Simulation summary

r²SCAN run on ordered MgSe0.125Te0.875 (Pmm2, No. 25), +4.5% [010] uniaxial strain finished: average volume per atom = 33.1 Å³ per atom
PET-OMat-S (machine-learned potential) run on MgLu2S3 (P-3m1, No. 164) finished: average volume per atom = 19.1 Å³ per atom
r²SCAN run on In4NP2As (Pm, No. 6) finished: average volume per atom = 23.4 Å³ per atom
PET-MAD-S 1.6 (machine-learned potential) run on In3S4 (Cmmm) finished: average volume per atom = 22.7 Å³ per atom; vs observed: In3S4 (Fd-3m): volume = 22.02 Å³/atom (diffraction)
MACE-MPA-0 (machine-learned potential) run on CaY2GaO (P4/mmm, No. 123) finished: average volume per atom = 21.2 Å³ per atom
SevenNet-l3i5+D3(BJ) (machine-learned potential) run on C4H6N2O2Ge (Pmmn, No. 59) finished: average volume per atom = 11.3 Å³ per atom
HSE06+D3(BJ) run on NpO2F2 (R-3m, No. 166), +3% [11-20] uniaxial strain finished: average volume per atom = 15.1 Å³ per atom
r²SCAN run on NbMo2Pt2Si6 (Cm, No. 8) finished: average volume per atom = 14.4 Å³ per atom
PET-OMat-S (machine-learned potential) run on Rb2NiBrCl2I (Amm2, No. 38) finished: average volume per atom = 36.7 Å³ per atom
GFN1-xTB (tight binding) run on ZrTi6C2N5 (Cm) finished: average volume per atom = 9.5 Å³ per atom
r²SCAN run on Ni9Cd3CN2 (P-3m1) finished: average volume per atom = 11.1 Å³ per atom
PET-OMat-S (machine-learned potential) run on NaHg (Pmma), at 4 GPa, started as Pmma finished: average volume per atom = 22.3 Å³ per atom; vs observed: NaHg (Cmcm) at ambient pressure: volume = 25.26 Å³/atom (diffraction)
MACE-MPA-0 (machine-learned potential) run on ZrSiC2 (P3m1) finished: average volume per atom = 13.5 Å³ per atom
r²SCAN run on ZrAg3 (Pm-3m, No. 221) finished: average volume per atom = 19.0 Å³ per atom
r²SCAN run on Cu4Co8Sn3Si (R-3m), at 4 GPa (remark: doubtful) finished: average volume per atom = 12.1 Å³ per atom
GGA-PBEsol run on Sr2PdO3 (Immm, No. 71) finished: average volume per atom = 14.8 Å³ per atom; vs observed: volume = 15.05 Å³/atom (diffraction)